Simulation summary

Compound & Symmetry & Case & Method & Result & observed \\
\hline
Cs2AgVS4 & Fddd & start: r²SCAN & GW (G0W0 from r2SCAN) & calculated bandgap 2.96 eV & - \\
CeOs4B4 & No. 86 & - & DFT-r2SCAN & largest atom-resolved magnetic moment 0.48 μ_B; μ_0M_s 0.00 T; energy change from FM to the most stable non-FM ordering -9 meV per magnetic atom & - \\
(POCl3)(Cl2) & No. 2 & - & r2SCAN+D4 & heat of formation -0.93 eV atom⁻¹ & - \\
Mn(BF4)F & No. 15 & - & r2SCAN+U & calculated min. direct gap 5.08 eV & - \\
MoCoB & No. 62 & - & DFT-PBE & bulk modulus B0 309 GPa & - \\
La2CdMnO6 & No. 14 & - & DFT-PBE & magnetic moment 0.00 μ_B/atom & - \\
LaCBr & No. 12 & - & DFT-r2SCAN & volume 26.2 Å³ per atom & - \\
MgCo2 & No. 227 & - & DFT-r2SCAN & magnetic moment 1.07 μ_B/atom & - \\
Li3Be2Ga2F13 & P3 & - & DFT-r2SCAN & calculated min. direct gap 7.43 eV & - \\
Cs4Fe5O10 & C2 & - & r2SCAN+U & calculated bandgap 0.22 eV & - \\
Ba4Cu3TeO12 & No. 166 & - & DFT-r2SCAN & magnetic moment 0.00 μ_B/atom & - \\
Na2PdH4 & No. 139 & - & DFT-r2SCAN & heat of formation -0.32 eV atom⁻¹ & - \\
tetragonal Mg2CoH5 & - & - & DFT-HSE06 & calculated bandgap 1.32 eV & band gap 2.0 eV (empty Mg p-states to valence band edge, X-ray absorption and emission) \\
MgGaSe2Br & No. 164 & - & DFT-HSE06 & calculated bandgap 1.66 eV & - \\
Mg7Bi5 & No. 166 & - & r2SCAN+rVV10 & volume 27.6 Å³ per atom & - \\
LiLuSn & No. 216 & - & DFT-r2SCAN & density 6.12 g cm⁻³; atomisation energy per atom 3.53 eV atom⁻¹ & - \\
MgZrOsSn & No. 216 & - & DFT-r2SCAN & calculated bandgap 0.77 eV & - \\
BaMn2As2 & No. 139 & transition: Néel & r2SCAN+rVV10 fit to orders, Monte Carlo & Néel temperature TN from a fit to the energies of magnetic orderings 592 K & Néel temperature 625 K (by neutron diffraction, on a powder) \\
MnTcO3 & No. 15 & - & r2SCAN+U & magnetic moment 0.00 μ_B/atom & - \\
Ca2ZnAs2 & Cmc21 & - & DFT-r2SCAN & density 4.14 g cm⁻³; energy above the convex hull of competing phases -69 meV/atom; atomisation energy per atom 3.44 eV atom⁻¹ & - \\
MgCO3 & No. 182 & - & r2SCAN0 & heat of formation -2.18 eV atom⁻¹ & MgCO3 (trigonal, R-3c): formation enthalpy -1096 kJ/mol \\
KCr(SeO4)2 & No. 12 & - & DFT-r2SCAN & largest atom-resolved magnetic moment 2.39 μ_B; μ_0M_s 0.00 T; energy change from FM to the most stable non-FM ordering -6 meV per magnetic atom & - \\
Ba2MnTcO6 & Fm-3m & - & r2SCAN+U & density 6.41 g cm⁻³; energy above the convex hull of competing phases 26 meV/atom; density of states at the Fermi level 0.37 per eV per atom & - \\
BaCe3O4Cl4 & No. 99 & - & r2SCAN+D3 & calculated bandgap 0.00 eV & - \\
AlCrN2 & No. 166 & - & DFT-r2SCAN & largest atom-resolved magnetic moment 2.33 μ_B; μ_0M_s 0.00 T; energy change from FM to the most stable non-FM ordering -215 meV per magnetic atom & - \\
Zr2Rh2In & No. 127 & - & DFT-PBE & heat of formation -0.71 eV atom⁻¹ & - \\
BaCu2O4 & No. 131 & spin-paired calculation & r2SCAN+rVV10 & heat of formation -1.33 eV atom⁻¹ & - \\
Ni2CoTe2 & No. 11 & - & DFT-PBE & heat of formation -0.11 eV atom⁻¹ & - \\
Rb2NiP2 & Cmcm & - & DFT-r2SCAN & density 3.60 g cm⁻³; energy above the convex hull of competing phases -53 meV/atom; atomisation energy per atom 3.15 eV atom⁻¹ & - \\
Ti4Rh & I4/mmm & - & DFT-PBE & heat of formation -0.33 eV atom⁻¹ & - \\
KRu2O5(OH) & No. 9 & - & DFT-r2SCAN & magnetic moment 0.00 μ_B/atom & - \\
La2NiAlI & P63/mmc & no spin & DFT-r2SCAN & calculated bandgap 0.13 eV & - \\